First-principles data

| compound | symmetry | system | expt. | method | remark | result |
|---|---|---|---|---|---|---|
| delafossite RhCuO2 | - | [1-100] axis strained uniaxially by -1.6% | unstrained RhCuO2 (R-3m): volume = 11.71 Å³/atom (diffraction) | DFT (PBEsol) | - | cell volume per atom 11.6 Å³ per atom |
| FeRuBi2O6 | R3 | -1% (0001) biaxial strain | - | DFT (PBEsol) | doubtful: the average over energy may be far from the value at the Fermi level itself, and can even change the other way | near-Fermi-level density of states (DOS, window half-width ≈ 0.2 eV) 0.675 states/eV per atom |